{"formula": "S2 Se2 Sn1 Ti1", "sg": "Pm, monoclinic", "xc": "r2SCAN+D3(BJ)-ATM", "mean atomic volume [Å³/atom]": 23}
{"formula": "Ca1 Ge1 Sr1", "sg": "Pnma, orthorhombic", "xc": "DFT-PBEsol", "mean atomic volume [Å³/atom]": 30, "expt.": "volume 30.77 Å³/atom (diffraction)"}
{"formula": "Ga1 In2 N6 Sc3", "sg": "P3m1, trigonal", "xc": "PET-OMAD-S (machine-learned potential)", "mean atomic volume [Å³/atom]": 14}
{"formula": "gallium(III) antimonide (GaSb)", "xc": "DFT-PBEsol", "mean atomic volume [Å³/atom]": 29}
{"formula": "ordered AgAsS1.5Te1.5", "sg": "Cm, monoclinic", "xc": "PET-OMat-S (machine-learned potential)", "mean atomic volume [Å³/atom]": 27}
{"formula": "ordered PbTe0.75S0.25", "sg": "Pm-3m, cubic", "xc": "DFT-PBEsol", "mean atomic volume [Å³/atom]": 32}
{"formula": "r-TiAl2", "xc": "PET-OMat-S (machine-learned potential)", "mean atomic volume [Å³/atom]": 16, "expt.": "TiAl2 (Cmmm): volume 16.09 Å³/atom (diffraction)"}
{"formula": "C1 Hf1 Mo1 N1", "sg": "P3m1, trigonal", "xc": "MACE-MPA-0 (machine-learned potential)", "mean atomic volume [Å³/atom]": 11}
{"formula": "ordered In0.5Al0.5S0.375Se0.625", "sg": "Pm, monoclinic", "xc": "PET-OMAD-S+D3(BJ) (machine-learned potential)", "mean atomic volume [Å³/atom]": 24}
{"formula": "ordered Ge0.75Si0.25", "sg": "R3m, rhombohedral", "xc": "DFT-PBE", "mean atomic volume [Å³/atom]": 23}
{"formula": "Cs2Pd3Se4", "sg": "Fmmm", "xc": "MACE-MPA-0 (machine-learned potential)", "mean atomic volume [Å³/atom]": 30}
{"formula": "As3 B4 Sb1", "sg": "P-43m, cubic", "xc": "DFT-PBEsol", "mean atomic volume [Å³/atom]": 15}